{"compound": "TlAlI₄", "space_group": "P2₁/c", "system": "neutral I-site vacancy (site 4 of 4), 24-atom supercell", "method": "DD-r2SCANH", "calculated widest gap near the Fermi level [eV]": 2.801, "calculated gap between filled and empty levels [eV]": 2.801, "net spin moment of the cell [μB]": 1, "largest spin moment on one atom [μB]": 0.178}
{"compound": "CsRbC₂", "space_group": "Pnma", "method": "DD-r2SCANH", "calculated widest gap near the Fermi level [eV]": 6.403, "calculated gap between filled and empty levels [eV]": 6.403}
{"compound": "Ge₅S₂Se₂Te", "space_group": "Cm", "system": "neutral Se-site vacancy (site 2 of 2), 30-atom supercell", "method": "rev-vdW-DF2", "remark": "doubtful: the cells may differ in a second way, such as a distortion that only some of them made, so their differences needn't come from the stated change", "calculated widest gap near the Fermi level [eV]": 0.225, "calculated gap between filled and empty levels [eV]": 0.225}
{"compound": "chalcopyrite AgGaTe₂", "system": "substitutional Ti impurity at the Ag site, site fraction 1/8", "method": "DFT (PBEsol)", "remark": "doubtful: the moment doesn't fit the electron count, so bands are partly filled on this k-mesh", "calculated widest gap near the Fermi level [eV]": 0.289, "calculated gap between filled and empty levels [eV]": 0.000, "experiment": "undoped AgGaTe2 (chalcopyrite, I-42d): band gap = 1.32 eV (300 K)"}
{"compound": "Ge2SnF8", "space_group": "C2/m", "system": "S substituting for F (site 3 of 3), 1 in 24", "method": "DFT-LDA", "calculated widest gap near the Fermi level [eV]": 1.026, "calculated gap between filled and empty levels [eV]": 0.000}
{"compound": "LiZnCl3", "space_group": "C2/m", "method": "mBEEF", "calculated widest gap near the Fermi level [eV]": 5.388, "calculated gap between filled and empty levels [eV]": 5.388}
{"compound": "Pb₆SnSe₄Te₃", "space_group": "Cm", "system": "neutral Te-site vacancy (site 3 of 3), 42-atom supercell", "method": "TASK", "calculated widest gap near the Fermi level [eV]": 0.448, "calculated gap between filled and empty levels [eV]": 0.448}
{"compound": "Cu₂ZnSnSe₄", "space_group": "I-42m", "system": "substitutional Ir impurity at the Cu site, site fraction 1/8", "method": "HISS", "remark": "doubtful: the moment doesn't fit the electron count, so bands are partly filled on this k-mesh", "calculated widest gap near the Fermi level [eV]": 0.537, "calculated gap between filled and empty levels [eV]": 0.000, "net spin moment of the cell [μB]": 2.25, "largest spin moment on one atom [μB]": 1.420, "experiment": "undoped Cu2ZnSnSe4 (kesterite, I-4): band gap = 1.05 eV (300 K, direct)"}
{"compound": "MgCd2HgTe4", "space_group": "Pm", "method": "PBEsol+D3(BJ)", "calculated widest gap near the Fermi level [eV]": 0.417, "calculated gap between filled and empty levels [eV]": 0.417}
{"compound": "Ag₂CdSiSe₂Te₂", "space_group": "C2", "method": "hybrid DFT (HSE06)", "calculated widest gap near the Fermi level [eV]": 1.275, "calculated gap between filled and empty levels [eV]": 1.275}
{"compound": "post-perovskite MgGeO₃", "system": "substitutional In impurity at the Mg site, site fraction 1/6", "method": "hybrid DFT (HSE06)", "calculated widest gap near the Fermi level [eV]": 3.584, "calculated gap between filled and empty levels [eV]": 0.000, "experiment": "undoped MgGeO3 (Pbca): optical gap = 5.68 eV (polycrystal, 295 K, diffuse reflectance)"}
{"compound": "InGa₇P₂As₆", "space_group": "P1", "system": "neutral antisite Ga on the P sublattice (site 2 of 2), 32-atom supercell", "method": "hybrid DFT (HSE06)", "calculated widest gap near the Fermi level [eV]": 0.627, "calculated gap between filled and empty levels [eV]": 0.000}
{"compound": "Mg₂Hg₅Te₇", "space_group": "Cm", "system": "substitutional Sb impurity at the Hg site (site 1 of 5), site fraction 1/15", "method": "hybrid DFT (HSE06)", "calculated widest gap near the Fermi level [eV]": 0.332, "calculated gap between filled and empty levels [eV]": 0.000}
{"compound": "In₂Ga₆P₃As₅", "space_group": "P1", "method": "DFT (r2SCAN)", "calculated widest gap near the Fermi level [eV]": 0.960, "calculated gap between filled and empty levels [eV]": 0.960}
{"compound": "MgVO2", "space_group": "C2/m", "system": "neutral V vacancy, 32-atom cell", "method": "hybrid DFT (HSE06)", "calculated widest gap near the Fermi level [eV]": 0.963, "calculated gap between filled and empty levels [eV]": 0.000, "net spin moment of the cell [μB]": 3, "largest spin moment on one atom [μB]": 2.564}
{"compound": "YSc₂GaN₄", "space_group": "R3m", "system": "neutral antisite Y on the Ga sublattice (site 2 of 2), 48-atom supercell", "method": "r2SCAN0", "calculated widest gap near the Fermi level [eV]": 2.156, "calculated gap between filled and empty levels [eV]": 2.156}
{"compound": "cubic inverse perovskite Ca₃GeO", "method": "r2SCAN50", "calculated widest gap near the Fermi level [eV]": 2.270, "calculated gap between filled and empty levels [eV]": 2.270, "experiment": "Ca3GeO (Imma): band gap = 0.8 eV (powder, diffuse reflectance)"}
{"compound": "Rb₂KNbO₄", "space_group": "I-42m", "system": "neutral antisite K on the Rb sublattice, 40-atom supercell", "method": "r2SCAN+D3(BJ)", "calculated widest gap near the Fermi level [eV]": 3.790, "calculated gap between filled and empty levels [eV]": 3.790}
{"compound": "Al4As3Sb", "space_group": "I-42m", "system": "Se substituting for Sb, 1 in 4", "method": "DFT (PBEsol)", "calculated widest gap near the Fermi level [eV]": 1.010, "calculated gap between filled and empty levels [eV]": 0.000}
{"compound": "Na₂MnSiO₄", "space_group": "Pc", "system": "neutral O-site vacancy (site 2 of 4), 32-atom supercell", "method": "hybrid DFT (HSE06)", "calculated widest gap near the Fermi level [eV]": 3.348, "calculated gap between filled and empty levels [eV]": 3.348, "net spin moment of the cell [μB]": 20, "largest spin moment on one atom [μB]": 4.239}
{"compound": "BaTiO3", "space_group": "Amm2", "system": "As substituting for Ti, 1 in 6", "method": "hybrid DFT (HSE06)", "remark": "doubtful: the run may have ended in a false, metastable or unconverged electronic or spin state", "calculated widest gap near the Fermi level [eV]": 1.991, "calculated gap between filled and empty levels [eV]": 0.000, "net spin moment of the cell [μB]": 0.000, "largest spin moment on one atom [μB]": 0.000, "experiment": "undoped BaTiO3 (tetragonal, P4mm): band gap = 3.2 eV"}
{"compound": "NaAgF₂", "space_group": "P6₃/mmc", "system": "substitutional K impurity at the Na site, site fraction 1/8", "method": "DD-PBE0", "calculated widest gap near the Fermi level [eV]": 4.970, "calculated gap between filled and empty levels [eV]": 4.970}
{"compound": "Mg₄Zn₄S₇Se", "space_group": "Pm", "system": "neutral S-site vacancy (site 2 of 7), 32-atom supercell", "method": "hybrid DFT (HSE06)", "calculated widest gap near the Fermi level [eV]": 1.889, "calculated gap between filled and empty levels [eV]": 1.889}
{"compound": "Zn₇SSe₆", "space_group": "Imm2", "system": "neutral Zn-site vacancy (site 4 of 4), 28-atom supercell", "method": "DD-r2SCANH", "remark": "doubtful: the moment doesn't fit the electron count, so bands are partly filled on this k-mesh", "calculated widest gap near the Fermi level [eV]": 1.880, "calculated gap between filled and empty levels [eV]": 0.000, "net spin moment of the cell [μB]": 0.750, "largest spin moment on one atom [μB]": 0.243}
{"compound": "SnAl₄O₇", "space_group": "Pmn2₁", "method": "mBJ", "calculated widest gap near the Fermi level [eV]": 4.692, "calculated gap between filled and empty levels [eV]": 4.692}
{"compound": "RaSrHfSnO6", "space_group": "F-43m", "system": "In substituting for Hf, 1 in 4", "method": "DFT (r2SCAN)", "calculated widest gap near the Fermi level [eV]": 3.913, "calculated gap between filled and empty levels [eV]": 0.000}
{"compound": "CuGaBr₄", "space_group": "I-4", "method": "HSE03", "calculated widest gap near the Fermi level [eV]": 3.264, "calculated gap between filled and empty levels [eV]": 3.264}
{"compound": "Pt₅S₄Se₆", "space_group": "P-3m1", "method": "HSE06+D3(BJ)", "calculated widest gap near the Fermi level [eV]": 0.428, "calculated gap between filled and empty levels [eV]": 0.428}
{"compound": "chalcopyrite MgGeP₂", "method": "hybrid DFT (HSE06)", "calculated widest gap near the Fermi level [eV]": 2.097, "calculated gap between filled and empty levels [eV]": 2.097, "experiment": "MgGeP2 (sphalerite, F-43m): band gap = 2.0 eV"}
{"compound": "Zn₃In₂Se₆", "space_group": "P3m1", "system": "neutral Se-site vacancy (next to 4 Zn), 33-atom supercell", "method": "rev-vdW-DF2", "calculated widest gap near the Fermi level [eV]": 0.269, "calculated gap between filled and empty levels [eV]": 0.000}
{"compound": "Ca₅MnSe₆", "space_group": "C2/m", "system": "neutral Se interstitial, 36-atom supercell", "method": "DFT (PBEsol)", "calculated widest gap near the Fermi level [eV]": 1.129, "calculated gap between filled and empty levels [eV]": 1.129}
{"compound": "InAs", "system": "substitutional B impurity at the In site, B doping level: 3.7%", "method": "r2SCANh", "calculated widest gap near the Fermi level [eV]": 0.595, "calculated gap between filled and empty levels [eV]": 0.595, "experiment": "undoped InAs (cubic, F-43m): band gap = 0.36 eV (300 K)"}